Computed values

- Ga₂₄Ge₅O₄₆(CO₂) (P2/m), (001) surface plane: r²SCAN (remark: may be polar) specific surface energy 1.25 J/m²
- L12 ZrPt3 (Pm-3m), temperature: 1600: PET-MAD, by classical dynamics linear thermal expansivity α averaged over 300–1600 K in MD with a foundation potential 12.6 10⁻⁶/K
- TiCoSi (Pnma): GGA-PBEsol bulk modulus K 198 GPa
- beta-BaZn₂P₂: r²SCAN volume per atom 21.3 Å³/atom [observed: volume 21.37 Å³/atom (diffraction)]
- YTa₃N₆ (P2₁/m): HSE06 with spin-orbit coupling computed energy gap 0.97 eV
- Dy₂PbN (P6₃/mmc): r²SCAN volume per atom 21.1 Å³/atom
- ScHf5N4 (C2/m): r2SCAN+rVV10 magnetization M 0.00 μB/atom
- MoAl₂ (I4/mmm): r²SCAN volume per atom 15.2 Å³/atom
- CaMg₇In₈Se₁₆S₄ (P3m1): HSE06+D3 enthalpy of formation -1.07 eV per atom
- Ge₂TeS (Pmc2₁): r2SCAN+D4 volume per atom 25.2 Å³/atom
- Y₃IrO (Cmcm), interstitial B atom (Bᵢ): r²SCAN B binding energy (one added atom) -0.04 eV, lattice volume expansion due to a single boron interstitial 10.4 Å³, ΔM_tot of the cell on adding one B atom 0.00 Bohr magnetons
- Ag₁₆PdSn₇Se₁₆S₈ (P1): r2SCAN+rVV10 magnetization M 0.00 μB/atom
- Cs₆BaBr₈ (R3̄): r2SCAN+rVV10 enthalpy of formation -2.11 eV per atom
- kotulskite (PdTe) (P63/mmc): GGA-PBEsol magnetization M 0.00 μB/atom
- Ga2TeSe2 (Cc): HSE06 computed energy gap 1.31 eV
- Fe₂O(PO₄) (C2/c): r2SCAN+U max. atomic moment 3.93 Bohr magnetons, spontaneous magnetization 0.00 T, energy of the lowest non-ferromagnetic order relative to the ferromagnetic state -58 meV per magnetic atom [observed: Fe2O(PO4) (Pnma): ordered moment 4.22 μB (for Fe, the larger of two iron sites, at 12.1 K)]
- MgCd₂Se₂S (Cmc2₁), interstitial Co atom (Coᵢ): r2SCAN+rVV10 (remark: may include the filling of a band) Co binding energy (one added atom) -2.83 eV
- FePt₂ (I4/mmm), neutral Fe vacancy defect (VFe), at the Fe-rich extreme: r²SCAN E_f 1.71 eV
- TiGeSe (P4/nmm): RPA on RPBE's orbitals, for r2SCAN's lowest face RPA surface energy 0.55 J/m²
- Ti2Nb2C3 (C2/m): r²SCAN mass density 6.25 g/cm3, E_hull (compound itself excluded from the hull) 11 meV per atom, cohesive energy per atom 7.24 eV per atom, density of states at the Fermi level 0.32 per eV per atom
- In₂V₂O₇ (Cm): HSEsol computed smallest direct band-gap energy Eg,dir 2.40 eV, mass density 5.17 g/cm3, E_hull (compound itself excluded from the hull) 26 meV per atom
- tellurobismuthite (Bi₂Te₃): r2SCAN+U+rVV10 enthalpy of formation -0.27 eV per atom [observed: formation enthalpy -77.4 kJ/mol, or -0.16 eV/atom (298 K)]
- Cs₂P₃(111) (Fmmm): the study of adsorption in HSE06 (starting from r2SCAN+rVV10's structures) energy of adsorption of CO from the Heyd–Scuseria–Ernzerhof (HSE06) functional -0.12 eV
- InIr₂O₆ (P2₁/m): r²SCAN mass density 9.56 g/cm3, E_hull (compound itself excluded from the hull) 88 meV per atom, cohesive energy per atom 4.80 eV per atom